## manganese phosphorus trisulfide (No. 12)
rev-vdW-DF2 results
remark: doubtful
hole mass (harmonic mean over directions): 1.055 m_e

## KC (No. 71)
GGA-PBEsol results
volume: 25.2 Å³/atom
expt.: KC (C2/m): volume 32.07 Å³/atom (diffraction)

## MoSSe (No. 8), under 1 GPa
r2SCAN+D3(BJ) results
calculated smallest direct gap: 1.272 eV

## SrAl2HfO6 (No. 44)
r²SCAN results
remark: doubtful: it includes the strain energy of another functional's geometry
formation energy: -3.39 eV/atom

## ordered Cd0.5Zn0.5In2O4 (No. 216), +0.75% [001] uniaxial strain
HSE06@PBE results
calculated band gap: 2.56 eV

## Ta5Nb (P2/m)
SevenNet-0 (machine-learned potential) results
volume: 18.3 Å³/atom

## ordered Sn0.5Si4.5C (No. 8), -3% [010] uniaxial strain
DFT-LDA results
volume: 16.7 Å³/atom

## H4FePtO4 (No. 10)
HSE results
largest spin moment on one atom: 3.509 μB

## ZrSnTe4, free-standing 2D crystal, strained +1.6% along both in-plane axes
GGA-PBEsol results
energy relative to the unstrained cell: 4.047 meV/atom
mean in-plane stress, positive in tension: 0.855 N/m

## CaMgAsI (No. 25), (001) in-plane biaxial strain of +1%
PET-OMat-S+D3(BJ) (machine-learned potential) results
volume: 35.7 Å³/atom

## CrNiP2 (P-3m1)
PET-OMat-S (machine-learned potential) results
lowest optical phonon at the zone centre (negative if imaginary): 183.2 cm⁻¹

## TiCu (No. 166)
GGA-PBEsol results
density of states within about 0.2 eV of the Fermi level: 1.088 states/eV per atom
mean Fermi velocity: 3.459 10⁵ m/s

## Co2In (P63/mmc), at 16 GPa
GGA-PBEsol results
density of states within about 0.2 eV of the Fermi level: 1.655 states/eV per atom
spin polarisation near the Fermi level: -67.96 %
largest spin moment on one atom: 1.381 μB

## PdNiSi2 (No. 11)
GGA-PBEsol results
density of states within about 0.2 eV of the Fermi level: 0.354 states/eV per atom

## ordered Mg0.5Zn0.25Cd0.25O (No. 115), +2% [110] uniaxial strain
HSE06@PBE results
calculated band gap: 2.94 eV

## SiGe2N4 (P21/m), +3% biaxial strain in the (010) plane
mBJ results
remark: doubtful
hole mass (harmonic mean over directions): 2.977 m_e

## LaFeO3 (Pm-3m)
GGA-PBE results
remark: doubtful: it includes the strain energy of another functional's geometry
formation energy: -2.31 eV/atom
expt.: LaFeO3 (Pnma): formation enthalpy -1351 kJ/mol (compiled experimental thermochemistry)

## In3GaP2As2 (Cm), +3% biaxial strain in the (001) plane
GGA-PBEsol results
lattice constant a: 14.19 Å
lattice constant b: 4.278 Å
lattice constant c: 7.039 Å
density: 4.968 g/cm³
mean distance to the nearest neighbour: 2.503 Å
shortest distance from P to its first shell of neighbours: 2.388 Å

## ordered MoSeTe0.5S0.5, free-standing 2D crystal, strained +3% along both in-plane axes
GGA-PBE results
mean distance to the nearest neighbour: 2.565 Å
height between the outermost atoms: 3.746 Å
shortest distance from Te to its first shell of neighbours: 2.812 Å
longest distance from Te to its first shell of neighbours: 2.839 Å

## SnSi2O6 (No. 21), (100) in-plane biaxial strain of -1.5%
HSE06@PBE results
calculated band gap: 5.10 eV

## ordered Zr0.5Ti0.5SnTe4 (No. 10), (100) in-plane biaxial strain of +1.6%
PBE+D3(BJ) results
density of states within about 0.4 eV of the Fermi level: 0.556 states/eV per atom
energy relative to the unstrained cell: 2.378 meV/atom
mean in-plane stress, positive in tension: 0.880 GPa

## Au3Cu2Ag3 (P-4m2), +1.5% biaxial strain in the (001) plane
GGA-PBE results
remark: doubtful: the k-mesh, or the interpolation on it, may be too coarse
density of states within about 0.2 eV of the Fermi level: 0.307 states/eV per atom

## NaAuTe (No. 63), same cell size and shape as AgAuTe
PBEsol+D3(BJ) results
calculated band gap: 0.00 eV

## TiWGe (No. 189)
PET-OMAD-S (machine-learned potential) results
volume: 15.4 Å³/atom

## SnFeGe (Ima2), spins alternating (110) planes
DFT-LDA results
density of states within about 0.4 eV of the Fermi level: 0.821 states/eV per atom
largest spin moment on one atom: 1.440 μB
energy relative to the ferromagnetic start: 120.1 meV per Fe atom

## CaF2 (Fm-3m), -1% uniaxial strain along [001]
GGA-PBE results
lowest optical phonon at the zone centre (negative if imaginary): 237.0 cm⁻¹

## In2BAlN4 (P3m1)
DFT-LDA results
calculated band gap: 0.63 eV

## In2GaSb3 (No. 119)
r²SCAN results
remark: doubtful: it includes the strain energy of another functional's geometry
formation energy: -0.22 eV/atom

## perovskite potassium nickel trifluoride, +2.4% [110] uniaxial strain
GGA-PBE results
remark: doubtful
hole mass (harmonic mean over directions): 9.106 m_e

## Cd8SSeTe6 (Pmm2), -0.5% biaxial strain in the (100) plane
HSE06@PBE results
calculated smallest direct gap: 1.188 eV

## niobium nitride (No. 109)
DFT-LDA results
volume: 10.5 Å³/atom
expt.: NbN (Fm-3m): volume 10.50 Å³/atom (diffraction)

## Ge2Au2Te5 (No. 164), P-3m1 chemical order, 0% hetero-pairs
vdW-DF2 results
density of states within about 0.4 eV of the Fermi level: 0.545 states/eV per atom